{"compound": "Ga1 Hf1 Sb2 Zr5", "space_group": "Amm2, no. 38", "system": "-3% isotropic strain within the (001) plane", "method": "HSE06 hybrid DFT", "calculated energy gap [eV]": 0.00}
{"compound": "Hf1 O6 V3", "space_group": "R3̄, no. 148", "system": "-0.8% isotropic strain within the (0001) plane", "method": "r2SCAN meta-GGA", "calculated energy gap [eV]": 1.32}
{"compound": "Sr2MnNbO6", "space_group": "Fm-3m", "system": "started as Fm-3m", "method": "DFT (PBEsol)", "calculated energy gap [eV]": 0.00}
{"compound": "Br2 Cl4 Se1 Tl2", "space_group": "I4/mmm, no. 139", "system": "-1.5% isotropic strain within the (001) plane", "method": "SCAN", "calculated energy gap [eV]": 2.51}
{"compound": "Ca1 Mn1 Sb2", "space_group": "P4/nmm, no. 129", "system": "(001) biaxial strain, ε∥ = +3%, ε⊥ = 0", "method": "HSE06 hybrid DFT", "remark": "doubtful: so small a gap may close between the k-points", "calculated energy gap [eV]": 0.02}
{"compound": "PdNb2S6", "space_group": "C2/m", "system": "-1% uniaxial strain along [010]", "method": "HSE06+D3(BJ)", "calculated energy gap [eV]": 0.00}
{"compound": "Hf1 In2 O7 Si1", "space_group": "Cm, no. 8", "method": "DFT-LDA", "calculated energy gap [eV]": 2.68}
{"compound": "Fe1 Pd1 Ti2", "space_group": "P4/mmm, no. 123", "method": "r2SCAN meta-GGA", "calculated energy gap [eV]": 0.00}
{"compound": "Sr2PtCu", "space_group": "P63/mmc", "method": "DFT-LDA", "calculated energy gap [eV]": 0.00}
{"compound": "Ca2 Ga4 Sr1", "space_group": "Immm, no. 71", "method": "r2SCAN meta-GGA", "calculated energy gap [eV]": 0.00}
{"compound": "Pb3Zn4Te7", "space_group": "Cm", "method": "HSE06 hybrid DFT", "calculated energy gap [eV]": 1.37}
{"compound": "Mn2 Nb1 Te6", "space_group": "C2/m, no. 12", "system": "+1.6% isotropic strain within the (010) plane", "method": "HSE06 hybrid DFT", "calculated energy gap [eV]": 0.00}
{"compound": "Bi1 La2 N1", "space_group": "P4/nmm, no. 129", "method": "HSE06 hybrid DFT", "calculated energy gap [eV]": 0.00}
{"compound": "Ag2 S1 Se3 Si1 Zn1", "space_group": "Cm, no. 8", "system": "-2.4% isotropic strain within the (001) plane", "method": "GW (G0W0@r2SCAN)", "calculated energy gap [eV]": 2.00}
{"compound": "scheelite-type lutetium orthovanadate", "system": "+0.75% shear deformation between [001] and [100]", "method": "HSE06 hybrid DFT", "calculated energy gap [eV]": 4.14, "lab value": "unstrained LuVO4 (I41/amd): band gap 3.87 eV (luminescence excitation spectra)"}
{"compound": "Se2 Sn1 Sr1", "space_group": "P4/mmm, no. 123", "method": "HSE06 hybrid DFT", "calculated energy gap [eV]": 0.38}
{"compound": "B20 CoGe", "space_group": "P213", "method": "vdW-DF2", "calculated energy gap [eV]": 0.00, "lab value": "band gap 0 eV (metallic, no gap)"}
{"compound": "Co4PtPd2Ni3", "space_group": "P4mm", "system": "at 20 GPa", "method": "DFT (PBEsol)", "calculated energy gap [eV]": 0.00}
{"compound": "Cd2 Hg1 Mg2 Te5", "space_group": "Cm, no. 8", "system": "(001) biaxial strain, ε∥ = +2%, ε⊥ = 0", "method": "HSE06 hybrid DFT", "calculated energy gap [eV]": 1.59}
{"compound": "Pd6Mg2B", "space_group": "Fm-3m", "method": "HSEsol", "calculated energy gap [eV]": 0.00}
{"compound": "Hf2 La1 Na1 O6", "space_group": "P4/mmm, no. 123", "method": "HSE06@PBE", "calculated energy gap [eV]": 5.38}
{"compound": "TiAl2", "space_group": "Cmmm", "system": "at 4.5 GPa", "method": "DFT (PBEsol)", "calculated energy gap [eV]": 0.00}
{"compound": "Cu2 Se4 Zn1 Zr1", "space_group": "Aem2, no. 39", "method": "HSE06 hybrid DFT", "calculated energy gap [eV]": 0.51}
{"compound": "Cu2 O3 Sr1", "space_group": "Pmmn, no. 59", "system": "at 10 gigapascals", "method": "r2SCAN meta-GGA", "calculated energy gap [eV]": 0.00}
{"compound": "Nb3Ru4Ti", "space_group": "I4/mmm", "method": "r2SCAN meta-GGA", "calculated energy gap [eV]": 0.00}
{"compound": "Au1 Lu1 O1 S1", "space_group": "Cmme, no. 67", "method": "HSE06 hybrid DFT", "calculated energy gap [eV]": 0.78}
{"compound": "Rh2CoPtAl4", "space_group": "R-3m", "system": "+1% biaxial strain in the (0001) plane", "method": "HISS", "calculated energy gap [eV]": 0.00}
{"compound": "Li2 Pb1 S2 Se2 Sn1", "space_group": "C2, no. 5", "method": "PBE0", "calculated energy gap [eV]": 3.35}
{"compound": "As2 Br2 Mo1 W1", "space_group": "P3m1, no. 156", "system": "+1% isotropic strain within the (0001) plane", "method": "GW (G0W0@PBEsol)", "calculated energy gap [eV]": 0.81}
{"compound": "bismuth-IV", "space_group": "Cmce, no. 64", "system": "-1% [010] uniaxial strain", "method": "HSE06 hybrid DFT", "calculated energy gap [eV]": 0.00, "lab value": "Bi (phase not stated): band gap 0.8 eV (monolayer, planar honeycomb bonded to SiC(0001), topologically nontrivial gap)"}
{"compound": "Ag1 Ba1 Lu1 S3", "space_group": "Cmcm, no. 63", "method": "v2-sregTM", "calculated energy gap [eV]": 1.69}
{"compound": "C2 Cr1 N2 Ti3", "space_group": "P6̄m2, no. 187", "system": "in the unit cell of CrMo₃C₂N₂", "method": "r2SCAN meta-GGA", "calculated energy gap [eV]": 0.00}